First-principles data

| compound | space group | case | theory | cell volume per atom [Å^3/atom] | measured |
|---|---|---|---|---|---|
| MoGa₂B₂ | Imm2 | - | DFT-PBE | 13 | - |
| α-CsPbI3 | Pm-3m | at 3 GPa | PET-MAD-S 1.6+D3(BJ) (machine-learned potential) | 44 | CsPbI3 (Pnma) at ambient pressure: volume 47.46 Å³/atom (295 K, diffraction) |
| magnesia (MgO) | Fm-3m | at 4.5 GPa | PET-OMat-S (machine-learned potential) | 9 | MgO (Fm-3m) at ambient pressure: volume 9.34 Å³/atom (296 K, diffraction) |
| BST 50/50 (BaSrTi₂O₆) | Fm-3m | - | DFT-PBE | 13 | - |
| hafnium titanate (HfTiO₄) | Pc | - | DFT-PBEsol | 11 | - |
| TiSiC₂ | P3m1 | under uniaxial strain of -1.6% in the [11-20] direction | DFT-PBEsol | 12 | - |
| SnGeSi₄O₁₂ | C2 | - | rigid-ion Morse (force field) | 14 | - |
| MgZn₂O₃ | P3m1 | +1.5% (0001) biaxial strain | rigid-ion Morse (force field) | 12 | - |
| In₆TeSe₂S₃ | Cm | under uniaxial strain of -2.4% in the [100] direction | PET-MAD-S 1.6+D3(BJ) (machine-learned potential) | 29 | - |
| Cs₃GaCl₆ | Fm-3m | - | MACE-MPA-0 (machine-learned potential) | 37 | - |
| Zn5S2Te3 | R3m | -2.25% uniaxial strain along [1-100] | Stillinger-Weber (force field) | 25 | - |
| CdSe | Fm-3m | - | PET-OMat-S (machine-learned potential) | 24 | CdSe (P63mc): volume 28.05 Å³/atom (diffraction) |
| Al3Ga2P4As | R3m | - | PET-MAD-S 1.6 (machine-learned potential) | 21 | - |
| WVO4 | Pmma | -1% uniaxial strain along [100] | DFT-PBE | 17 | - |
| GaBN₂ | P3m1 | - | PET-OMAD-S (machine-learned potential) | 9 | - |
| SiGe | Pmm2 | - | PET-MAD-S 1.6 (machine-learned potential) | 21 | - |
| diamond-cubic Ge | Fd-3m | - | DFT-PBEsol | 23 | volume 22.63 Å³/atom (diffraction) |
| Ni₂RuCuAl₂ | P-4m2 | - | DFT-PBEsol | 15 | - |
| W₂S₃Se | Cm | - | vdW-DF-cx | 18 | - |
| SnWO₅ | I4mm | - | DFT-PBE | 19 | - |
| HfZrSe₄ | P-4m2 | - | PET-OMat-S (machine-learned potential) | 24 | - |
| Ir₂Co₂P | Ccc2 | - | DFT-PBE | 13 | - |
| germanium oxide (GeO₂) | C222₁ | - | DFT-PBEsol | 16 | GeO2 (P42/mnm): volume 9.22 Å³/atom (diffraction) |
| FePd | P63/mmc | -1% biaxial strain in the (0001) plane | MEAM (force field) | 14 | - |